First-principles data

| formula | space group | case | method | remark | highest phonon wavenumber at q = 0 (without LO–TO splitting) [cm-1] | experimental value |
|---|---|---|---|---|---|---|
| C2Si | No. 156 | - | GFN1-xTB (tight binding) | without LO-TO splitting | 1077 | - |
| hexagonal MoP | - | biaxial ε_∥ = +2%, (10-10) plane | DFT (r2SCAN) | without LO-TO splitting | 392 | unstrained MoP (P-6m2): highest zone-centre phonon 409 cm⁻¹ (single crystal, Raman at room temperature) |